Computed values

Within DFT-HSE06, InAlCdGeSbAs3 (space group P1) is found to have a hole mass (harmonic mean over directions) of 0.123 m_e and an energy of mixing from CdIn2GeSbAs3 and CdAl2GeSbAs3 in the Cm structure of -2.054 meV/atom. Within mTASK, Ti2Ru3Sb2 (space group R3m) is found to have an electron effective mass of 0.76 electron masses. Hg3Mg4O7 (space group I4/mmm) was studied in DFT-PBEsol, where its lowest optical phonon at the zone centre (negative if imaginary) equals 21.14 cm⁻¹. Within DFT-PBEsol, PbBiO2F (space group P21/m) is found to have a static dielectric constant of 25. Within rSCAN, Zn2AgAu2Ca (space group P-3m1) (remark: doubtful: it includes the strain energy of another functional's geometry) is found to have a formation energy of -0.4 eV per atom. Within PET-MAD-S 1.6 (machine-learned potential), SnHgS2 (space group P-3m1) (remark: without LO-TO splitting) is found to have a highest zone-center phonon of 359 cm⁻¹. Within DFT-r2SCAN, CdAl2S4 (space group P-42m) (on the lattice of MgAl2S4) (remark: without LO-TO splitting) is found to have a highest zone-center phonon of 484 cm⁻¹. Experimentally, unstrained CdAl2S4 (I-4) has a highest zone-centre phonon of 449 cm⁻¹ (single crystal, Raman scattering). Within MACE-MPA-0 (machine-learned potential), K (space group Im-3m) (-1% equibiaxial strain in (001)) is found to have an energy relative to the unstrained cell of 0.163 meV/atom and a mean in-plane stress, positive in tension of -0.031 GPa. Within BEEF-vdW, ordered NbGa0.5Al1.5 (space group R-3m) (P = 3 GPa) is found to have a density of states within about 0.2 eV of the Fermi level of 0.581 states/eV per atom. Within DFT-PBEsol, MnSr2O3 (space group Immm) is found to have a density of states within about 0.2 eV of the Fermi level of 0.186 states/eV per atom, a spin polarisation near the Fermi level of -21.95 %, a shear modulus (Hill average) of 65.81 GPa, a Young's modulus (Hill average) of 162.2 GPa, a largest spin moment on one atom of 2.741 μB and a Poisson's ratio (Hill average) of 0.233. ordered CdSn2Se2.5Te0.5 (space group P3m1) was studied in MACE-MPA-0 (machine-learned potential), where its volume equals 27 Å³ per atom. Within DFT-HSE06, MgCd2ZnO4 (space group R3m) (remark: without LO-TO splitting) is found to have a highest zone-center phonon of 615 cm⁻¹. Sn3Si5GeC3 (space group Cm) (-3% biaxial strain in the (001) plane) was studied in DFT-PBEsol, where its energy relative to the unstrained cell equals 24.53 meV/atom and its mean in-plane stress, positive in tension equals -7.168 GPa. Within DFT-HSE06, ThNa2As2 (space group P-3m1) (+1.2% equibiaxial strain in (11-20)) is found to have a lattice constant a of 4.507 Å, a lattice constant c of 7.683 Å, a density of 5.306 g/cm³, a mean distance to the nearest neighbour of 2.925 Å, a shortest distance from Na to its first shell of neighbours of 2.901 Å and a longest distance from Na to its first shell of neighbours of 3.225 Å. HfPd5 (space group Cmmm) was studied in DFT-PBEsol, where its volume equals 15 Å³ per atom. SnGe8C3 (space group Pmm2) was studied in GFN1-xTB (tight binding) (remark: without LO-TO splitting), where its highest zone-center phonon equals 581 cm⁻¹.